Calculated properties

Formula, Space group, System, Method, Remark, Result, experimental value
ordered Cd0.5Zn0.5O, R3m, "neutral Cd vacancy, 28-atom cell, chemical potentials of the pure elements", PBE+D3, doubtful: it includes the strain energy of another functional's geometry, formation enthalpy 4.45 eV, -
EuGe2-type CaSi2, P-3m1, "neutral Si vacancy, 27-atom cell", r2SCAN, -, electronic density of states near the Fermi level (within about 0.4 eV) 0.268 states/eV per atom, -
gallium aluminum antimonide Ga2AlSb3, P3m1, "neutral Sb vacancy (site 2 of 6), supercell of 36 atoms", PBEsol, -, mean outward relaxation of the nearest neighbours around the defect -0.611 Å; greatest distance moved by any host atom 1.158 Å, -
ordered Hf0.5Zr0.5Se2, P-3m1, "Bi substituting for Se (site 1 of 4), site fraction 1/24", rev-vdW-DF2, -, unit-cell edge length a 3.741 Å; lattice parameter c 24.86 Å; avg. dopant–NN distance (3 neighbors) 3.036 Å; relative change in mean atomic volume 0.472 %, -
Ni4GeSi3, Pm, "neutral Si vacancy (next to 6 Ni and 2 Si), 32-atom cell, from the pure elements", PET-OMat-S (machine-learned potential), -, formation enthalpy 1.69 eV, -
ordered Sn0.5Si0.5, Pmma, -, PET-OMat-S (machine-learned potential), -, heat of formation 0.16 eV per atom, -
NiCu intermetallic, C2/m, "(110) surface plane, 9.6 Å slab", MEAM (force field), -, surface energy γ 1.75 J/m², -
2H-InCuO2(11-20) slab, P63/mmc, 8.4 Å slab, r2SCAN+rVV10, -, calculated min. direct gap 0.465 eV, -
rhombohedral BiI3, R-3, "sheet, 1 layer", PBEsol+D3(BJ), -, ionization potential 6.23 eV, "BiI3 (R-3): ionisation energy = 6.3 eV (film, ultraviolet photoelectron spectroscopy)"
BAs, P63/mmc, "2D sheet, 1 monolayer", PET-MAD-S 1.6 (machine-learned potential), doubtful: it includes the strain energy of another functional's geometry, heat of formation 0.25 eV per atom, -
diamond (C), -, "substitutional Al, site fraction 1/54", PBE, -, unit-cell edge length a 3.614 Å; avg. dopant–NN distance (4 neighbors) 1.790 Å; relative change in mean atomic volume 3.409 %, -
rhenium ruthenium boride Re2RuB2, P4/mbm, "W substituting for Re, dopant: W, 12.5%", PBEsol, -, electronic density of states near the Fermi level (within about 0.4 eV) 0.575 states/eV per atom, -
LiGaO2, I41/amd, -, SevenNet-l3i5 (machine-learned potential), -, mean atomic volume 9.1 Å^3/atom, LiGaO2 (Pna21): volume = 10.75 Å³/atom (diffraction)
rocksalt HfC, -, -, PBEsol, -, electronic density of states near the Fermi level (within about 0.4 eV) 0.150 states/eV per atom, -
LiSbSe2, R-3m, "neutral Se vacancy, 28-atom cell, chemical potentials of the pure elements", PET-OMAD-S (machine-learned potential), -, formation enthalpy 1.79 eV, -
Cr2SeTe, P4mm, "sheet, 1 layer", rev-vdW-DF2, -, heat of formation -0.04 eV per atom, -